Computed values

1. rhombohedral molybdenum diselenide, nanosheet, 1L nanosheet: DFT (LDA) IP 5.60 eV
2. PtTe2, sheet: DFT-r2SCAN IP 4.92 eV
3. Li4BaP2 (I4_1/amd), (110) slab, thickness t = 8.2 Å: vdW-DF-cx IP 2.86 eV
4. beta-lithium gallate, (100) slab, thickness t = 8.1 Å: SCAN IP 5.94 eV
5. ordered PbTe0.5S0.5 (P4/mmm), (110) slab, thickness t = 6.3 Å: HSE06@PBE IP 4.74 eV
6. Bi3SbSeSTe4, neutral Sb antisite on the Bi site (next to 1 Se and 5 Te) in a sheet, supercell size: 20 atoms: DFT (LDA) (remark: doubtful) IP 5.32 eV
7. Na4ZrCO6 (C2), (100) slab, thickness t = 14.0 Å: DFT (LDA) IP 4.62 eV
8. rutile germanium dioxide, (100) slab, thickness t = 11.1 Å: LAK IP 8.93 eV
9. SnPtSe4 (P2/c), nanosheet, 1L nanosheet: r2SCAN+rVV10 IP 6.23 eV
10. melilite-type La2Si3N4O3, (100) slab, thickness t = 7.8 Å: DFT-PBE IP 3.70 eV
11. NbS2I2, sheet: DFT (LDA) IP 5.72 eV
12. magnesium metasilicate (C2/m), (100) slab, thickness t = 12.3 Å: DFT-PBEsol IP 7.75 eV
13. GeS2 (P42/nmc), sheet, 2 layers: PBE+D3(BJ) IP 5.64 eV
14. ordered Ga0.5Al0.5P (R3m), (11-20) slab, thickness t = 5.8 Å: HSE06@PBE IP 6.00 eV
15. Be3HgS2Se2 (R3m), (11-20) slab, thickness t = 5.5 Å: DFT-PBE IP 5.69 eV
16. CuPt-ordered Ga0.5Al0.5As (R3m), (11-20) slab, thickness t = 12.2 Å: DFT-r2SCAN IP 5.40 eV
17. alpha-GeSe (Pnma), sheet, 3 layers: DFT-r2SCAN IP 4.69 eV [experiment: GeSe (orthorhombic (GeS-type, Pnma)): ionisation energy = 5.47 eV (photoemission)]
18. zinc-blende GaAs (F-43m), (110) surface, 8.1 Å film: HSE06@PBE IP 5.33 eV [experiment: ionisation energy = 5.47 eV ((110) face)]
19. H4NBr phase IV, (110) slab, thickness t = 5.6 Å: TPSS IP 5.73 eV
20. LiVOS (R3m), (11-20) slab, thickness t = 8.9 Å: DFT-PBEsol (remark: doubtful: the cells may differ in a second way, such as a distortion that only some of them made, so their differences needn't come from the stated change) IP 4.12 eV
21. MgZnO2 (P3m1), (11-20) surface, 9.9 Å film: DFT-PBE IP 5.76 eV
22. Li3Al2GaO6 (C2/m), (010) surface, 8.5 Å film: HSE06@PBE IP 7.36 eV
23. ordered In0.5Ga0.5Se (R3m), nanosheet, 4 monolayers: r2SCAN+D4 (remark: doubtful) IP 5.09 eV
24. WMoS3Se, sheet: DFT-r2SCAN (remark: doubtful) IP 6.07 eV
25. MgSn3O4 (Cm), nanosheet, 1L nanosheet: HSE06@PBE (remark: doubtful) IP 3.95 eV
26. ordered MoTe1.5S0.5 (Cm), nanosheet, 2 monolayers: DFT (LDA) (remark: doubtful) IP 4.61 eV
27. WMoS2Se2, Bi-for-Se substitution (next to 1 Mo and 2 W) in a sheet, substituted fraction x = 1/12: DFT-PBE (remark: doubtful) IP 5.67 eV
28. güggenite (MgCu2O3), (100) slab, thickness t = 4.0 Å: DFT-PBEsol IP 5.29 eV
29. chalcopyrite CuGaSe2 (I-42d), (110) surface, 7.9 Å film: DFT (LDA) IP 5.33 eV
30. Pb4S3Se (R-3m), (10-10) surface, 4.9 Å film: revPBE IP 4.62 eV
31. MgCdZn3Se5 (Imm2), (100) slab, thickness t = 6.1 Å: HSEsol IP 6.27 eV
32. titanium dioxide (P3_121), (10-11) slab, thickness t = 7.8 Å: DFT-PBEsol IP 7.91 eV [experiment: TiO2 (anatase, I41/amd): ionisation energy = 7.3 eV (valence band maximum relative to vacuum)]